First-principles data

| formula | symmetry | system | method | remark | result | measured |
|---|---|---|---|---|---|---|
| ZnSiN2 | R3m | - | HSE06@PBE | - | calculated band gap 2.2 eV | - |
| Mo₄S₅Se₃ | Pm | - | r2SCAN+rVV10 | doubtful: it includes the strain energy of another functional's geometry | formation enthalpy -0.9 eV atom⁻¹ | - |
| InN | - | - | PBE | doubtful | modulus of rigidity (Hill average) 51.57 GPa; E_Hill 135.5 GPa; elastic constant C11 197.2 GPa; elastic constant C12 94.18 GPa; elastic constant C13 75.78 GPa; elastic constant C33 204.7 GPa | C12 104 GPa (wurtzite, 300 K); InN (P63mc): C11 225 GPa (film, grazing-incidence inelastic x-ray scattering), C13 108 GPa (film, grazing-incidence inelastic x-ray scattering), C33 265 GPa (film, grazing-incidence inelastic x-ray scattering) |
| Sn₃Si₇ | R3m | -1.6% biaxial strain in the (0001) plane | HSEsol | - | calculated band gap 0.5 eV | - |